At the r2SCAN+D3(BJ) level, AlB<sub>3</sub>N<sub>4</sub> (space group #44) shows a theoretical direct band gap of 3.300 eV.
According to r2SCAN meta-GGA, Ta<sub>3</sub>W<sub>3</sub>N<sub>4</sub> (space group #99) (+2.25% uniaxial strain parallel to [001]) has a mean transverse strain ε<sub>trans</sub> of -0.472 %.
At the DFT (PBE) level, FeCoNi2B4 (space group Cm) shows a formation energy of -0.32 eV atom⁻¹.
At the DFT (PBEsol) level, ordered ZrS<sub>1.75</sub>Se<sub>0.25</sub> (space group #160) shows a theoretical band gap of 0.28 eV.
According to DFT-LDA, Nb2CN (space group C2/m) has a volume of 10.7 Å³ per atom.
According to DFT (PBEsol), Cs4PCl (space group P-6m2) has a lattice constant a of 5.894 Å, a c lattice constant of 7.745 Å, a calculated density of 4.262 g cm⁻³ and a mean distance to the closest neighbouring atom of 3.476 Å.
At the DFT (PBEsol) level, ordered HgTe<sub>0.5</sub>S<sub>0.5</sub> (space group #115) (at the lattice parameters of Cd<sub>2</sub>TeS) shows a lowest ω<sub>opt</sub>(Γ) (< 0 if imaginary) of 13.72 1/cm.
At the DFT-LDA level, a 2D sheet of HfSnS<sub>4</sub> shows an ionization potential (IP) of 6.75 eV.
At the CHGNet 0.3.0 (machine-learned potential) level, Ga<sub>3</sub>AsSb<sub>2</sub> (space group #156) (biaxial ε<sub>∥</sub> = +1%, (0001) plane) shows a volume of 27.9 Å³ per atom.
As measured, Fe3Al (Fm-3m) has an ordered moment of 1.46 μB (for Fe, Fe II site, average). At the DFT (PBEsol) level, L12 Fe<sub>3</sub>Al (space group #221) (opposite spins on successive (111) layers) shows an electronic DOS in a window of about ±0.4 eV centered on the Fermi energy of 1.187 states/eV per atom, a largest local magnetic moment (spin contribution) of 1.590 μ_B and an energy relative to the ferromagnetically initialized state of 154.5 meV per Fe atom.
According to PET-OMAD-S (machine-learned potential), Mo6GaAs (space group Pm-3) (remark: without LO-TO splitting) has a highest-frequency Γ mode without LO–TO splitting of 280 1/cm.
In the lab, NiSi2 (Fm-3m) shows a = 5.39 Å (fluorite) and a density of 4.89 g/cm³ (cubic). According to DFT (PBE), fluorite-type NiSi<sub>2</sub> has a lattice constant a of 5.443 Å, a calculated density of 4.730 g cm⁻³ and a mean distance to the closest neighbouring atom of 2.357 Å.
At the DFT (PBE) level, zinc-blende AlAs (space group #216) (biaxial ε<sub>∥</sub> = -1.5%, (001) plane) shows an elastic strain energy of 3.703 meV atom⁻¹ and an average of the two in-plane principal stresses (tension taken as positive) of -1.680 GPa.
According to r2SCAN meta-GGA, YNbCoPd (space group #38) (at 6 GPa) has a lattice constant a of 4.033 Å, a b lattice parameter of 3.213 Å, a c lattice constant of 10.58 Å, a calculated density of 8.410 g cm⁻³, a mean distance to the closest neighbouring atom of 2.637 Å and a Pd-site bond length averaged over the 11 nearest neighbours of 2.843 Å.
At the r2SCAN meta-GGA level, ordered Ga<sub>0.125</sub>Al<sub>0.875</sub>P (space group #6) (+1% uniaxial strain parallel to [010]) (remark: doubtful) shows a conduction-band effective mass of 0.32 m0.
According to GFN1-xTB (tight binding), ordered Sn<sub>0.5</sub>Ge<sub>0.5</sub> (space group #166) (biaxial ε<sub>∥</sub> = -1.5%, (11-20) plane) has a volume of 28.3 Å³ per atom.
At the DFT (PBEsol) level, Cu2GaAlSe4 (space group I-4) (-1.5% uniaxial strain along [100]) shows a reciprocal of the direction-averaged inverse hole effective mass of 0.201 m0, an elastic strain energy of 0.793 meV atom⁻¹ and a longitudinal stress in uniaxial tension (+) or compression (−) of -0.761 GPa.
According to DFT (PBEsol), Y<sub>2</sub>ScInN<sub>4</sub> (space group #10) (biaxial ε<sub>∥</sub> = -1.6%, (001) plane) (remark: without LO-TO splitting) has a highest-frequency Γ mode without LO–TO splitting of 590 1/cm.
At the DFT (PBE) level, TiTaO4 (space group I41md) shows a total magnetic moment per atom of 0.16 μB per atom.
At the DFT (PBE) level, Ba<sub>2</sub>PbSnO<sub>6</sub> (space group #123) (biaxial ε<sub>∥</sub> = +1.5%, (001) plane) shows an elastic strain energy of 4.792 meV atom⁻¹ and an average of the two in-plane principal stresses (tension taken as positive) of 3.385 GPa.
At the PET-OMAD-S (machine-learned potential) level, HfMo<sub>5</sub>N<sub>6</sub> (space group #12) shows a K<sub>0</sub> of 323 GPa.
At the PBE+U level, KVAl<sub>10</sub>O<sub>17</sub> (space group #8) shows a total magnetic moment per atom of 0.07 μB per atom.
In experiments on BaTiO3 (Pm-3m), the band gap is 3.41 eV (thermal gap from high-temperature equilibrium conductivity (above 600 C), conductivity minimum vs PO2). At the DFT (PBEsol) level, cubic perovskite BaTiO<sub>3</sub> shows a theoretical band gap of 1.77 eV.
At the DFT (PBEsol) level, NbNiSi (space group #216) shows a calculated density of 6.744 g cm⁻³, a mean distance to the closest neighbouring atom of 2.431 Å, a lattice constant a of 5.614 Å and a Nb-site bond length averaged over the 4 nearest neighbours of 2.431 Å.
Experimentally, Ru (P63/mmc) has a volume of 13.57 Å³/atom (diffraction). According to GFN1-xTB (tight binding), Ru (space group #229) has a volume of 15.2 Å³ per atom.
At the SCAN level, WGeSi (space group #63) (remark: doubtful) shows an electronic DOS in a window of about ±0.2 eV centered on the Fermi energy of 0.091 states/eV per atom.
According to PBE+D3(BJ), YF<sub>3</sub> (space group #71) has a theoretical band gap of 7.24 eV.
According to DFT (PBE), Li<sub>2</sub>Cu<sub>2</sub>NCl (space group #71) (biaxial ε<sub>∥</sub> = +1%, (010) plane) (remark: doubtful) has a reciprocal of the direction-averaged inverse hole effective mass of 1.454 m0.
At the DFT (PBE) level, W2TiVO8 (space group Immm) (+2.4% biaxial strain in the (001) plane, other dimensions held) (remark: not the ground state) shows a spin polarization P close to the Fermi level of 27.83 % and an average of the two in-plane principal stresses (tension taken as positive) of 13.01 GPa.
At the GLLB-SC level, a 2D sheet of Bi<sub>2</sub>S<sub>3</sub> (under an in-plane biaxial strain of +1%) shows a conduction-band effective mass of 0.19 m0.
According to DFT-LDA, Ba2PdHgO4 (space group P4/mmm) has a volume of 17.8 Å³ per atom.
As measured, unstrained Si3N4 (cubic spinel, Fd-3m) has a band gap of 4.8 eV (powder, soft X-ray absorption and emission spectroscopy). At the HSE06@PBE level, beta-Si3N4 (space group P63/m) (-1.5% biaxial strain in the (10-10) plane) shows a theoretical direct band gap of 6.242 eV.